r²SCAN+U run on Ag6CuF8 (C2/m) finished: volume = 14.2 Å³/atom
r²SCAN run on LiNbPt6 (P4/mmm) finished: volume = 14.9 Å³/atom
r²SCAN run on Fe4Ir2AlSi (P-4m2) finished: volume = 12.5 Å³/atom
r²SCAN run on CaLa2Au3 (P4/mmm) finished: volume = 25.9 Å³/atom
r²SCAN+rVV10 run on C13H14O6 (P-1) finished: volume = 9.0 Å³/atom
r²SCAN+U run on BiCrF5 (C2/c) finished: volume = 16.5 Å³/atom
r²SCAN run on HfGaAl6 (Cmmm) finished: volume = 16.8 Å³/atom
r²SCAN+U run on K3CoF6 (C2/m) finished: volume = 16.3 Å³/atom
r²SCAN run on wurtzite MgS (P63mc) finished: volume = 22.7 Å³/atom; vs experiment: MgS (Fm-3m): volume = 17.61 Å³/atom (diffraction)
r²SCAN run on Zr3RhAu2Zn3 (P-62m) finished: volume = 17.5 Å³/atom
r²SCAN run on Ba8PdPt2In (P2/m) finished: volume = 47.7 Å³/atom
r²SCAN run on ordered Mg0.5Zn1.5Rh (P21/m) finished: volume = 14.1 Å³/atom
r²SCAN run on La3Mg2Pd2Si4 (Immm) finished: volume = 22.1 Å³/atom
r²SCAN run on Ra2As6O11 (P1) finished: volume = 17.6 Å³/atom
r²SCAN+rVV10 run on K2PdICl3 (Amm2) finished: volume = 30.3 Å³/atom
r²SCAN run on ScZnGa (P63mc) finished: volume = 17.4 Å³/atom
r²SCAN+U run on Li2ZnCoF6 (R3) finished: volume = 10.3 Å³/atom
r²SCAN+rVV10 run on C15H10F2O (P-1) finished: volume = 9.6 Å³/atom
r²SCAN+U run on Bi2MgNiO6 (P21/c) finished: volume = 11.8 Å³/atom
r²SCAN run on MnNi2Ga2 (P-3m1) finished: volume = 13.7 Å³/atom
r²SCAN+U run on CePaMoO6 (P-31c) finished: volume = 14.4 Å³/atom
r²SCAN run on NbCoP (P21/m) finished: volume = 12.7 Å³/atom
r²SCAN+rVV10 run on Tl2CaCl4 (Pbca) finished: volume = 31.2 Å³/atom
r²SCAN+rVV10 run on Ca3In2Bi4 (Pnnm) finished: volume = 32.3 Å³/atom
r²SCAN run on U4Al7Si5 (I4/mmm) finished: volume = 18.3 Å³/atom; vs experiment: volume = 18.30 Å³/atom (293 K, diffraction)
r²SCAN run on Ba3Te2O9 (R-3c) finished: volume = 15.3 Å³/atom; vs experiment: Ba3Te2O9 (P63/mmc): volume = 15.19 Å³/atom (diffraction)
r²SCAN run on Ce3AlS6 (Cmc21) finished: volume = 25.4 Å³/atom
r²SCAN run on CaAu2InGa (P4/nmm) finished: volume = 22.1 Å³/atom
r²SCAN run on Sc2Cu5Zn12 (R-3m) finished: volume = 14.2 Å³/atom
r²SCAN+U+rVV10 run on Tl3Mn2PdCl9 (P-3m1) finished: volume = 24.5 Å³/atom
r²SCAN+U run on K2NiPuO6 (I4/mmm) finished: volume = 12.9 Å³/atom
r²SCAN run on CoNi2Al3 (P4/mmm) finished: volume = 11.7 Å³/atom